DFT-r2SCAN gives orthorhombic GdScO₃ a calculated bandgap of 4.62 eV.

DFT-r2SCAN gives tetragonal spinel CdMn₂O₄ a max. atomic moment of 3.25 Bohr magnetons, a magnetization of 0.00 T and an energy of the lowest non-ferromagnetic order relative to the ferromagnetic state of -61 meV per magnetic atom.

the RPA on formation and cohesion (on r2SCAN's orbitals) gives CuPdS₂ in Pmna a RPA atomization energy per atom of 3.37 eV atom⁻¹ and a random-phase-approximation (RPA) formation energy of -0.291 eV atom⁻¹.

DFT-r2SCAN predicts that zinc-blende CdS in F4̄3m has a formation enthalpy of -0.81 eV atom⁻¹. When CdS (F-43m) is measured, the formation enthalpy is -147.6 kJ/mol (powder, 298 K, oxide melt drop solution calorimetry).

DFT-r2SCAN gives Ba₃SrMg₂Si₄O₁₄ in Cm a magnetic moment of 0.00 μ_B/atom.

the RPA on the volume (on r2SCAN's orbitals) predicts that B3 BeTe has a volume in the random-phase approximation of 22.29 Å³/atom.

r2SCAN+U predicts that V₆O₁₃ in C2/m (remark: the magnetic order is undecided) has a max. atomic moment of 0.80 Bohr magnetons, a magnetization of 0.21 T, a spin polarization ratio at the Fermi energy (absolute value) of 100 % and an energy of the lowest non-ferromagnetic order relative to the ferromagnetic state of 0.9 meV per magnetic atom.

DFT-r2SCAN predicts that the (1 1 3̄) Pd₅P surface in C2/m has a work function φ of 4.79 eV.

DFT-HSE06 predicts that NaAsTe₂ in C2/c has a calculated minimum vertical gap between the valence and conduction bands of 1.18 eV and a calculated band-gap energy (incl. SOC) of 1.01 eV.

DFT-PBEsol predicts that YFe₂Si₂ in I4/mmm has a modulus of rigidity (G) of 88 GPa and an E of 221 GPa.

DFT-r2SCAN predicts that SrLu₂O₄ in Pnma has a B0 of 136 GPa.

DFT-r2SCAN predicts that the (213̄2) ThFe₄Co surface in P6̄m2 has a surface energy γ of 2.09 J/m².

DFT-r2SCAN predicts that the (0 1 0) MnRh₄Sn₆ surface in I4̄2m has a surface energy γ of 1.09 J/m².

r2SCAN+rVV10 gives Sr₂Sn(OH)₈ in P2₁/c a formation enthalpy of -1.75 eV atom⁻¹.

DFT-r2SCAN predicts that the (1 1 0) rock-salt MnN surface in Fm3̄m has a surface energy γ of 1.43 J/m².

DFT-r2SCAN predicts that RuIrO4 in Cmmm has a magnetic moment of 0.00 μ_B/atom.

DFT-r2SCAN gives the (2 0 1̄) Sr₂IrNbO₆ surface in C2/m a surface energy γ of 1.64 J/m².

DFT-r2SCAN predicts that ScTi4N5 in R-3m has a modulus of rigidity (G) of 195 GPa and an E of 475 GPa.

DFT-r2SCAN predicts that TiMoB2 in Amm2 has a D_calc of 6.70 g cm⁻³, a formation energy with respect to competing phases of -16 meV per atom, a cohesive energy (E_coh) of 6.54 eV atom⁻¹ and an electronic DOS g(EF) of 0.17 per eV per atom.

DFT (HSE06) predicts that MgFeCrO₄ in Imma has an energy gap Eg of the HSE06 starting point for one-shot GW of 2.73 eV.

DFT-r2SCAN gives the (1 1 1) LiFe₃Ni₁₂ surface in Im3̄m a surface energy γ of 2.22 J/m².

DFT-r2SCAN predicts that anti-Ruddlesden–Popper Ba₄As₂O in I4/mmm has a B0 of 42 GPa.

DFT-HSE06 predicts that La₂Si₃O₉ in P6₃/m has a calculated minimum vertical gap between the valence and conduction bands of 6.28 eV and a calculated band-gap energy (incl. SOC) of 6.09 eV.

r2SCAN+rVV10 gives the (213̄1) Ho₃ScO₆ surface in R3̄ a surface energy γ of 1.63 J/m².